cubic PtLaSb in F-43m was studied in DFT (r2SCAN), where its volume per atom equals 26.6 Å³/atom. Within r2SCAN+rVV10, monoclinic BiBaSb in P2$_{1}$/m is found to have a volume per atom of 36.3 Å³/atom. Within DFT (r2SCAN), monoclinic PbRb$_{2}$GeBr$_{6}$ in P2$_{1}$ is found to have a volume per atom of 37.2 Å³/atom. Within r2SCAN+rVV10, rhombohedral Na$_{2}$CN in R3m is found to have a volume per atom of 21.5 Å³/atom. Within DFT (r2SCAN), cubic Re$_{4}$V$_{3}$Si in Im-3m is found to have a volume per atom of 13.6 Å³/atom. LiMg2TcN4 in Cmc21 was studied in DFT (r2SCAN), where its volume per atom equals 12.4 Å³/atom. Within DFT (r2SCAN), cubic TiMgLi$_{6}$N$_{4}$ in P-43m is found to have a volume per atom of 9.4 Å³/atom. Within DFT (r2SCAN), tetragonal Be$_{2}$LaN$_{2}$ in P4/mbm is found to have a volume per atom of 11.8 Å³/atom. monoclinic Be$_{2}$BaCl$_{6}$ in C2 was studied in r2SCAN+rVV10, where its volume per atom equals 22.6 Å³/atom. Within r2SCAN+rVV10, triclinic Sr$_{3}$OI$_{3}$Cl in P-1 is found to have a volume per atom of 31.7 Å³/atom. Measurements on HgZr (P4/mmm) find a volume of 20.65 Å³/atom (diffraction). Within r2SCAN+rVV10, tetragonal HgZr in P4/mmm is found to have a volume per atom of 21.0 Å³/atom. Within DFT (r2SCAN), rhombohedral Ti$_{3}$Ca$_{2}$N$_{5}$ in R-3m is found to have a volume per atom of 11.0 Å³/atom. trigonal Bi$_{4}$S$_{3}$Br$_{6}$ in P31m was studied in r2SCAN+D4, where its volume per atom equals 33.3 Å³/atom. Within DFT (PBEsol), orthorhombic PdV$_{2}$ in Fmmm is found to have a volume per atom of 13.5 Å³/atom. Within DFT (r2SCAN), orthorhombic LiSi$_{8}$ in Imm2 is found to have a volume per atom of 18.4 Å³/atom. Ba2BiBr in R-3m was studied in r2SCAN+rVV10, where its volume per atom equals 42.3 Å³/atom.